Simulation summary

## Fe2PtNi9 in P4/mmm
PBE results
net magnetization: 0.9 Bohr magnetons per atom

## As4 In5 N1 in R3m
LDA results
E<sub>f</sub>: -0.1 eV per atom

## Hf1 S4 Sn1 in P2/m, +3% biaxial strain in the (100) plane
HSE06 results
calculated VBM–CBM gap: 0.2 eV

## LiNbS3 in R3c, -3% biaxial strain in the (0001) plane
r²SCAN+D3(BJ)-ATM results
harmonic mean of the directional hole effective masses: 0.647 mₑ
energy difference ΔE with respect to the unstrained lattice: 11.12 meV/atom
average in-plane stress (tensile positive): -3.213 GPa

## Hf8 O13 in R-3, +0.8% biaxial strain in the (10-10) plane
PBEsol results
remark: doubtful
average electron effective mass: 0.69 mₑ

## ordered Hf<sub>0.25</sub>Zr<sub>0.5</sub>Ti<sub>0.25</sub>N in Pmm2, -3% biaxial strain in the (001) plane
r2SCAN results
near-Fermi-level density of states (DOS, window half-width ≈ 0.2 eV): 0.343 states/eV per atom
energy difference ΔE with respect to the unstrained lattice: 37.24 meV/atom
average in-plane stress (tensile positive): -17.98 GPa

## Al1 Fe1 La2 O6 in C2/m
revPBE results
largest single-site spin moment (m<sub>max</sub>): 3.961 Bohr magnetons

## vacancy-ordered double perovskite Cs2SnBr6 in Fm-3m
PBEsol results
ρ: 4.547 g/cm³
average distance from each atom to its closest neighbor: 2.890 Å
lattice parameter a: 10.81 Å
average Cs-site bond length (12 nearest neighbors): 3.822 Å
expt.: a = 10.77 Å (K2PtCl6 type)

## Cu3 Ni2 in C2/m, -1% uniaxial strain along [100]
LDA results
remark: doubtful: the average over energy may be far from the value at the Fermi level itself, and can even change the other way
near-Fermi-level density of states (DOS, window half-width ≈ 0.2 eV): 0.818 states/eV per atom

## Ba3 O7 Ti2 in Fmm2
MACE-MPA-0+D3(BJ) (machine-learned potential) results
E<sub>f</sub>: -3.2 eV per atom

## Co2 Ni1 Si6 in I4/mmm, +2% biaxial strain in the (100) plane
r2SCAN results
near-Fermi-level density of states (DOS, window half-width ≈ 0.2 eV): 0.243 states/eV per atom

## 2H beta-GaSe, +2.4% biaxial strain in the (0001) plane
GW (G0W0@PBE) results
remark: doubtful: the result may have an error that comes from the set-up or the analysis
calculated VBM–CBM gap: 1.0 eV
expt.: unstrained GaSe (P63/mmc): band gap 2.0 eV